Computed values

| crystal | symmetry | case | method | remark | result | measured |
|---|---|---|---|---|---|---|
| Hf4CN2 | I4/mmm | on the lattice of Nb4CN2 | LAK | - | calculated Eg 0.00 eV | - |
| 4H-SiC | P6₃mc, No. 186 | shear strain of +2.4% between the [11-20] and [1-100] directions | GGA-PBEsol | without LO-TO splitting | highest Γ-point phonon frequency 906 cm⁻¹ | unstrained SiC (3-layer polytype, F-43m): highest zone-centre phonon 795 cm⁻¹ (Raman) |